Simulation summary

GFN1-xTB (tight binding) run on tetragonal In3PAs2 in I-4m2 (remark: without LO-TO splitting) finished: maximum zone-center phonon frequency (no LO-TO splitting) = 330 cm^-1
CHGNet 0.3.0 (machine-learned potential) run on tetragonal zirconium dioxide, biaxially strained by +1.2% in the (001) plane (remark: without LO-TO splitting) finished: maximum zone-center phonon frequency (no LO-TO splitting) = 586 cm^-1 [experiment: unstrained ZrO2 (tetragonal, P42/nmc): highest zone-centre phonon = 648 cm⁻¹ (powder, Raman spectroscopy)]
SevenNet-0 (machine-learned potential) run on orthorhombic BaSrHfTiO6 in Pmmm (remark: without LO-TO splitting) finished: maximum zone-center phonon frequency (no LO-TO splitting) = 758 cm^-1
MACE-MPA-0 (machine-learned potential) run on trigonal CoCuIn3 intermetallic in P3m1 (remark: without LO-TO splitting) finished: maximum zone-center phonon frequency (no LO-TO splitting) = 192 cm^-1
PET-OMat-S (machine-learned potential) run on WSi2 in P4/mmm, on the lattice of FeSi2 (remark: without LO-TO splitting) finished: maximum zone-center phonon frequency (no LO-TO splitting) = 717 cm^-1 [experiment: WSi2 (I4/mmm): highest zone-centre phonon = 450 cm⁻¹ (film, Raman scattering)]
MACE-MPA-0+D3(BJ) (machine-learned potential) run on hexagonal ordered Mg0.5Zn0.5Se in P63mc (remark: without LO-TO splitting) finished: maximum zone-center phonon frequency (no LO-TO splitting) = 328 cm^-1
LDA run on Te8Se in C2 (remark: without LO-TO splitting) finished: maximum zone-center phonon frequency (no LO-TO splitting) = 164 cm^-1
PBE run on rhombohedral B13C2 in R-3m (remark: without LO-TO splitting) finished: maximum zone-center phonon frequency (no LO-TO splitting) = 1540 cm^-1